rev-vdW-DF2 run on TiNb2Si3Ge3 in C2 finished: calculated band gap = 0.00 eV
HSE run on GePb8C3 in P3m1, trigonal finished: calculated band gap = 0.00 eV
GW (G0W0@HSE06) run on indium aluminum oxide InAlO3 in R3c, rhombohedral, -3% biaxial strain parallel to (10-10), zero out-of-plane strain finished: calculated band gap = 5.07 eV
HSE run on LuGeNO2 in Imma finished: calculated band gap = 2.90 eV
mBEEF run on ordered W3Se0.5S1.5 in Amm2, orthorhombic finished: calculated band gap = 0.00 eV
HSEsol run on Ti2MnPt2CuAl2 in P-4m2, tetragonal finished: calculated band gap = 0.00 eV
HSE run on SrHOBr in C2/m, monoclinic finished: calculated band gap = 5.68 eV
GW (G0W0@HSE06) run on Au2CO3 in P21/m, monoclinic finished: calculated band gap = 2.02 eV
N12-SX run on MgSnS2 in P4/nmm finished: calculated band gap = 1.21 eV
vdW-DF3-opt2 run on SrPbGe2O6 in Fm-3m, -1.5% uniaxial strain along [111] finished: calculated band gap = 0.00 eV
HSE run on TlC4O2F2 in P-1, triclinic, uniaxial strain ε = -0.75% along [010] (remark: doubtful: it relaxed to a cell whose proportions differ from the given one's by over 8%) finished: calculated band gap = 4.41 eV
HSE run on Cu2CdSnSTe3 in Cm, monoclinic finished: calculated band gap = 0.70 eV
HSE run on barium lutetium bismuth oxide Ba2LuBiO6 in C2/m, monoclinic finished: calculated band gap = 3.52 eV
r2SCAN-L run on HfNi3 intermetallic in Pmmn, orthorhombic, at the lattice parameters of NbNi3 finished: calculated band gap = 0.00 eV
sX-LDA run on hafnium tin platinum telluride HfSnPtTe6 in Cm, monoclinic finished: calculated band gap = 0.25 eV
GW (G0W0@PBE) run on ordered Cd0.5Zn0.5Se in P3m1, trigonal, (0001) plane strained biaxially by -3.6% finished: calculated band gap = 1.42 eV; vs expt.: unstrained Cd0.5Zn0.5Se (alloy, F-43m): band gap 2.1 eV (experimental value quoted from Adachi's 2009 compilation)